According to PBEsol, hexagonal Ge1 Pd1 Ta1 in P-62m, No. 189 has a volume of 15.5 Å³ per atom.
At the PET-MAD-S 1.6 (machine-learned potential) level, tetragonal C2 Ge1 Si3 in I-4m2, No. 119 ((100) in-plane biaxial strain of -3%) shows a volume of 12.6 Å³ per atom.
According to MACE-MPA-0 (machine-learned potential), cubic Al1 Ru1 in P2_13, No. 198 has a volume of 13.9 Å³ per atom. In experiments on Al1 Ru1 (Pm-3m), the volume is 13.39 Å³/atom (diffraction).
At the SG4 level, Cd2SnSiAs4 in I-42m shows a volume of 25.7 Å³ per atom.
At the r2SCAN+rVV10 level, BiSb3Se4Te2 in R3m shows a volume of 29.4 Å³ per atom.
According to r²SCAN, MgCdHg2S4 in I-42m has a volume of 25.0 Å³ per atom.
At the PBEsol level, CuAl in Pmma shows a volume of 13.0 Å³ per atom. As measured, CuAl (C2/m) has a volume of 14.03 Å³/atom (diffraction).
According to PET-OMAD-S (machine-learned potential), tetragonal Mg5 O6 Zn1 in P-4m2, No. 115 (at 6 gigapascals) has a volume of 13.8 Å³ per atom.
According to mBEEF, hexagonal Co5 Fe1 in P-62m, No. 189 has a volume of 10.7 Å³ per atom.
At the PBEsol level, orthorhombic Hf1 Pd1 in Pmma, No. 51 shows a volume of 17.6 Å³ per atom.
According to HSE06, tetragonal Bi3 Ga1 Hf2 in P-4m2, No. 115 has a volume of 24.0 Å³ per atom.
According to r²SCAN, Fe3GaSi2 in P6/mmm (+1.6% biaxial strain in the (0001) plane) has a volume of 13.8 Å³ per atom.
At the PBEsol level, orthorhombic Al2 Ir3 Mn3 Ta3 Tl1 in Imm2, No. 44 ((001) in-plane biaxial strain of -1.5%) shows a volume of 14.2 Å³ per atom.
At the r²SCAN level, tetragonal Hf2 N2 S1 in I4/mmm, No. 139 shows a volume of 20.0 Å³ per atom.
At the LDA level, cubic Ag1 Li1 Pt1 Sn1 in F-43m, No. 216 shows a volume of 15.9 Å³ per atom.
According to r²SCAN, rhombohedral Al5 As1 Sb4 in R3m, No. 160 (uniaxial strain ε = +1% along [1-100]) has a volume of 28.3 Å³ per atom.